Simulation summary

crystal & symmetry & observed & functional & lattice constant a [Å] & lattice constant b [Å] & lattice constant c [Å] & cell angle β [degrees] \\
\hline
NbF5 & No. 12 & a = 9.486, b = 14.297, c = 4.989 Å (single crystal, 100 K, single-crystal XRD, on the paper's own axes) & LAK & 9.358 & 14.189 & 4.862 & 98.96 \\